DFT results

AgHTe [P2₁/m, No. 11] by r2SCAN50+SOC (remark: doubtful: it relaxed to a cell whose proportions differ from the given one's by over 8%) -> calculated band gap 3.56 eV
C₄HfNb₂V [I4/mmm, No. 139] by r2SCAN+D3(BJ)-ATM+SOC -> calculated band gap 0.00 eV
chalcopyrite CdP₂Sn [I4̄2d, No. 122] by HSE06 -> calculated band gap 1.16 eV; vs experiment: band gap = 1.14 eV
BiTeV [Pmn2₁, No. 31] by PBEsol+DMFT (remark: not the ground state) -> calculated band gap 0.00 eV
GaInN₃Sc [P3m1, No. 156], +1.5% strain along [0001], no Poisson relaxation by r²SCAN -> calculated band gap 1.95 eV
H₆NaRuSc [F4̄3m, No. 216] by GW (G₀W₀@r2SCAN) -> calculated band gap 3.77 eV
Hg₃PbSe₃Te [Cm, No. 8] by GW (G₀W₀@r2SCAN) -> calculated band gap 1.50 eV
Cd₂MgS₂Se [I4̄m2, No. 119], under biaxial strain of +2.4% in the (001) plane, other dimensions fixed by r2SCAN0 -> calculated band gap 3.21 eV
cubic double perovskite MnO₆Sr₂W by HSE12s -> calculated band gap 2.68 eV
AuZn₅ [P6̄2m, No. 189], P = 5 GPa by r²SCAN -> calculated band gap 0.00 eV
AlBaPt₄ [F4̄3m, No. 216] by LDA (VWN) -> calculated band gap 0.00 eV
AgTlGeF6 [P312], -3% biaxial strain in the (0001) plane by r²SCAN -> calculated band gap 3.48 eV
Al₂O₆W [P3̄1m, No. 162] by HSE06 -> calculated band gap 3.89 eV
AuInNi [Imma, No. 74] by PBEsol+DMFT -> calculated band gap 0.00 eV
Nb₂Pt [P4/nmm, No. 129] by HSE06 -> calculated band gap 0.00 eV; vs experiment: Nb2Pt (P42/mnm): band gap = 0 eV (a metal, no gap)
ordered Cd₀.₇₅Zn₀.₂₅S₀.₁₂₅Se₀.₈₇₅ [P3m1, No. 156], (0001) biaxial strain, ε = +3% by HISS -> calculated band gap 2.08 eV
HgCdSTe [P3m1] by r2SCANh -> calculated band gap 0.48 eV
chalcostibite CuSbS2 [Pnma], +1% uniaxial strain along [001], other dimensions held by GW (G₀W₀@r2SCAN) -> calculated band gap 1.14 eV; vs experiment: unstrained CuSbS2 (Pnma): band gap = 1.5 eV
As₂CaLaZn₂ [P3̄m1, No. 164] by r2SCAN+SOC -> calculated band gap 0.00 eV
O₄PbSi [P2/c, No. 13] by HSE06 -> calculated band gap 2.20 eV
Sr2SiO4 [P21/m] by PBEsol -> calculated band gap 4.55 eV
AuInTe₂ [P1, No. 1], (001) biaxial strain, ε = -0.8% by HSE06 -> calculated band gap 1.58 eV
AlO₆ScY₂ [C2/m, No. 12] by HSE12s -> calculated band gap 6.16 eV
F₆NbV [I4/mmm, No. 139] by PBEsol+SOC -> calculated band gap 0.00 eV
θ-Al₂O₃, under uniaxial strain of -0.5% in the [010] direction by r2SCAN+rVV10 -> calculated band gap 5.57 eV; vs experiment: unstrained Al2O3 (θ, C2/m): band gap = 7.4 eV
Cl₂Cs [C2/m, No. 12], in the CsBr₂ lattice by DD-r2SCANH -> calculated band gap 5.82 eV
Fr₂H₃K [I4/mmm, No. 139] by HSE06 -> calculated band gap 3.16 eV
S₂Sb₂Se [R3̄m, No. 166], (0001) biaxial strain, ε = -2.25% by HSE06+D3 -> calculated band gap 1.03 eV; vs experiment: S2Sb2Se (alloy, Pnma): band gap = 1.42 eV (film, optical transmission)
GeHfO₄ [Pmmm, No. 47] by r²SCAN -> calculated band gap 1.88 eV
Hf₃O₈Si [P4̄3m, No. 215] by HSE06 -> calculated band gap 6.05 eV
Al₃AuSc₂ [Pmm2, No. 25] by r2SCAN+SOC -> calculated band gap 0.00 eV
KTaO3 [Pm-3m] by GLLB-SC -> calculated band gap 4.45 eV; vs experiment: band gap = 3.5 eV (n-type)